## Ru5InAl4 (P4/mmm)
PBEsol+DMFT results
largest lasting moment of a d shell in the paramagnet: 0.171 μB
largest instantaneous moment of a d shell: 1.434 μB
mass enhancement of the quasiparticles: 1.224

## MgPtNiIn (F-43m)
PBEsol+DMFT results
largest lasting moment of a d shell in the paramagnet: 0.143 μB
largest instantaneous moment of a d shell: 0.926 μB
mass enhancement of the quasiparticles: 1.311

## MgCd3Se3Te (Amm2)
DFT-PBEsol results
bulk modulus: 47 GPa

## Pt2TaTe6 (C2/m)
TPSS results
computed band gap: 0.0 eV

## SbP (C2/m), at 1 GPa
PET-OMat-S (machine-learned potential) results
volume: 27 Å³/atom

## Mg3ZnSeTe3 (P3m1)
PET-OMat-S (machine-learned potential) results
lowest optical phonon at the zone centre (negative if imaginary): 28.13 cm⁻¹

## Mg8TiSi3O16 (Pm)
mTASK results
hole mass (harmonic mean over directions): 2.248 m_e

## LaCuSb (P63/mmc)
BEEF-vdW results
volume: 25 Å³/atom

## BaNb2O6 (barium metaniobate) (Pmma), (001)-plane biaxial strain: -1.2%
B3LYP results
computed band gap: 3.6 eV
experiment: unstrained BaNb2O6 (C2221): band gap 3.84 eV (powder, diffuse reflectance)

## TaPd5Si (P4/mmm)
DFT-r2SCAN results
elastic constant C33: 286.3 GPa
elastic constant C44: 59.12 GPa
Poisson's ratio (Hill average): 0.374
longitudinal speed of sound in a polycrystal: 4.896 km/s
transverse speed of sound in a polycrystal: 2.194 km/s
elastic Debye temperature: 297.1 K

## Pd6Cu (R-3)
DFT-PBEsol results
elastic constant C33: 309.5 GPa
elastic constant C44: 46.30 GPa
Poisson's ratio (Hill average): 0.377
longitudinal speed of sound in a polycrystal: 4.790 km/s
transverse speed of sound in a polycrystal: 2.127 km/s
elastic Debye temperature: 295.3 K

## MgTaAu6 (P4/mmm), (100)-plane biaxial strain: +1.2%
DFT-HSE06 results
computed band gap: 0.0 eV

## Li3SbTe4 (Cmmm)
DFT-PBEsol results
energy of formation: -0.5 eV/atom

## SnSi4C5 (R3m)
PET-OMat-S (machine-learned potential) results
energy of formation: 0.1 eV/atom

## CoNiV2Sb4 (P-3m1)
DFT-PBEsol results
density of states within about 0.4 eV of the Fermi level: 0.770 states/eV per atom

## Sr4TaVN2O6 (Amm2)
DFT-PBEsol results
onset of strong absorption (10 per μm): 2.408 eV
reflectance at 589 nm: 24.03 %
refractive index at 589 nm: 2.895
extinction coefficient at 589 nm: 0.265
refractive index at 193 nm: 2.008
extinction coefficient at 193 nm: 1.147